Computed values

* FeCo6 intermetallic [R-3, #148]: a learned potential, quasi-harmonic to first order, on a structure that the potential relaxed and DFT didn't direction-averaged linear CTE at 300 K (MLIP) 11.9 10⁻⁶/K, MLIP-predicted mean CLTE, 300 K to 1000 K 12.5 10⁻⁶/K, mean Grüneisen constant at 300 K using a machine-learned force field 2.02, MLIP-predicted isochoric thermal pressure coefficient at 300 K 7.08 MPa/K, MLIP-predicted coefficient of thermal expansion αa at 300 K 11.8 10⁻⁶/K, αb (300 K, MLIP) 11.8 10⁻⁶/K
* lanthanum telluride La3Te4 [I-43d, #220]: a learned potential, quasi-harmonic to first order, on a structure that the potential relaxed and DFT didn't direction-averaged linear CTE at 300 K (MLIP) 14.9 10⁻⁶/K, MLIP-predicted mean CLTE, 300 K to 1000 K 15.1 10⁻⁶/K, mean Grüneisen constant at 300 K using a machine-learned force field 2.07, MLIP-predicted isochoric thermal pressure coefficient at 300 K 2.67 MPa/K, MLIP-predicted coefficient of thermal expansion αa at 300 K 14.9 10⁻⁶/K, αb (300 K, MLIP) 14.9 10⁻⁶/K; vs measured: Grüneisen parameter 1.76 (295 K, experimental thermodynamic value from Delaire et al. 2009)